Calculated properties

trigonal Au7In3 (P-3c1, trigonal) / r²SCAN / atomic volume 19.2 Å^3/atom [lab value: Au7In3 (P-3): volume = 18.32 Å³/atom (diffraction)]
Sc2Cr2Co15 (R-3m) / r²SCAN / average QTAIM charge of Sc 1.63 e / average QTAIM charge of Cr 0.57 e / average QTAIM charge of Co -0.29 e
triclinic C4H6ClLiO6 (P-1, triclinic) / r²SCAN+rVV10 shifted to the HSE06 gap / refractive index for 589 nm light polarised at an angle of 54° to the b-axis 1.53 / refractive index for 589 nm light polarised at an angle of 40° to the b-axis 1.56 / n at 589 nm along the indicatrix axis 17° from the crystallographic c axis 1.62
triclinic Al8Ta6O27F (P1, triclinic) / r²SCAN / second-order elastic constant C44 99.6 GPa / second-order elastic constant C55 107 GPa / second-order elastic constant C66 123 GPa / second-order elastic constant C14 2.0 GPa / second-order elastic constant C15 5.0 GPa / second-order elastic constant C16 3.4 GPa